Simulation summary

crystal, symmetry, case, functional, remark, result, observed
tetragonal Ta2Co, "I4/mcm, No. 140", at the lattice parameters of Ta2Si, DFT-PBEsol, -, density of electronic states g(E) within roughly 0.2 eV on either side of the Fermi level 0.907 states/eV per atom, -
tetragonal PbTiO3, P4mm, at 15 GPa, DFT-PBEsol, -, calculated energy band gap 1.47 eV, -
cubic gold diantimonide (AuSb2), "Pa-3, No. 205", at 8 gigapascals, DFT (r2SCAN), -, density of electronic states g(E) within roughly 0.4 eV on either side of the Fermi level 0.364 states/eV per atom, -
NaNbS2, P63/mmc, -0.5% uniaxial strain along [0001], DFT-PBEsol, -, orientationally averaged effective hole mass (harmonic average) 0.629 mₑ, -
orthorhombic barium monogermanide (BaGe), "Cmcm, No. 63", -, DFT (r2SCAN), -, average volume per atom 33.1 Å³/atom, volume = 32.45 Å³/atom (diffraction)
trigonal BaAlGeH, "P3m1, No. 156", ε_biax = +1% in the (0001) plane, DFT-PBEsol, doubtful, orientationally averaged effective hole mass (harmonic average) 0.530 mₑ, -
zircon-type yttrium(III) phosphate, -, -, DFT-PBE, -, average volume per atom 12.2 Å³/atom, volume = 11.94 Å³/atom (diffraction)
cuprite (red copper oxide), -, -, WC, -, orientationally averaged effective hole mass (harmonic average) 0.359 mₑ, hole mass = 0.58 m_e (cyclotron resonance)